## tetragonal CaTe₂O₅ in #133, ion: Mn2+
a hybrid's calculation of manganese's light (HSE06 ΔSCF on r2SCAN+U's structure, scaled to measurement) results
emission energy E_em of Mn²⁺: 1.99 eV

## orthorhombic Mg₂ZnO₃ in #71
a hybrid's calculation of manganese's light (HSE06 ΔSCF on r2SCAN+U's structure, scaled to measurement) results
emission energy E_em of Mn²⁺: 1.7 eV